formula; symmetry; case; measured; theory; remark; mean atomic volume [Å^3/atom]
trigonal indium aluminum phosphide (InAl2P3); P3m1; (0001) in-plane biaxial strain of -1.2%; -; GGA-PBE; -; 22.5
w-BN; P6_3mc; (11-20) in-plane biaxial strain of -2%; unstrained BN (F-43m): volume 5.91 Å³/atom (diffraction); non-SCC DFTB (tight binding); -; 6.1
tetragonal niobium oxide (Nb2O5); I4/mmm; under an applied pressure of 2 GPa; Nb2O5 (C2/c) at ambient pressure: volume 11.91 Å³/atom (diffraction); r²SCAN; doubtful; 18.6
ScBN2; C2/m; -1.2% biaxial strain in the (001) plane; -; SevenNet-l3i5 (machine-learned potential); -; 9.5
Ca2Pb; Fm-3m; -; -; r²SCAN; -; 36.5
cubic magnesium sulfide (MgS); F-43m; -; MgS (Fm-3m): volume 17.61 Å³/atom (diffraction); r²SCAN; -; 22.7
MgZn7O8; C2/m; -1% biaxial strain in the (001) plane; -; rigid-ion Morse (force field); -; 9.0
Hf4SO7; P1; +1% uniaxial strain along [010]; -; SevenNet-l3i5 (machine-learned potential); -; 12.3
trigonal TiReSe3Te; P3m1; under an applied pressure of 6 GPa; -; r²SCAN+D3(BJ); -; 20.4
rhombohedral tin phosphide (Sn4P3); R-3m; -; -; GGA-PBE; -; 23.9
CdZnTe2; P3m1; -; -; Stillinger-Weber (force field); -; 31.0
monoclinic rubidium cadmium cobalt fluoride (RbCd3CoF9); Cc; -; -; PBE+U; -; 19.0
tetragonal ordered AlAs0.5Sb0.5; P-4m2; -; -; GGA-PBEsol; -; 26.3
tetragonal manganese silicide (MnSi2); I4/mmm; -; -; r²SCAN; -; 11.6
wurtzite InP; -; -; InP (F-43m): volume 25.03 Å³/atom (diffraction); vdW-DF-C09; -; 26.0
Ti5CN4; Immm; -; -; CHGNet 0.3.0 (machine-learned potential); -; 9.7
cubic ordered Ta0.5Nb0.5Co2; F-43m; -; -; GGA-PBE; -; 12.6
rhombohedral ordered Al0.25Ga0.75As0.25P0.75; R3m; -; -; GGA-PBE; -; 21.8
trigonal WSSe; P3m1; -; -; GFN1-xTB (tight binding); -; 17.9
B1 HfN; -; -; volume 11.53 Å³/atom (diffraction); r²SCAN+rVV10; -; 11.4
monoclinic ordered Al0.25In0.75N; Cm; (010) in-plane biaxial strain of -0.75%; -; DFT-LDA; -; 13.7
Sb2SiO5; Cmc21; -; -; GGA-PBE; -; 14.0
triclinic tantalum tungsten carbide (Ta3WC4); P-1; C2/m site ordering, fraction of unlike pairs = 42%; -; DFT-LDA; -; 10.7
SrZrS2F2; P4mm; -; -; GGA-PBEsol; -; 15.9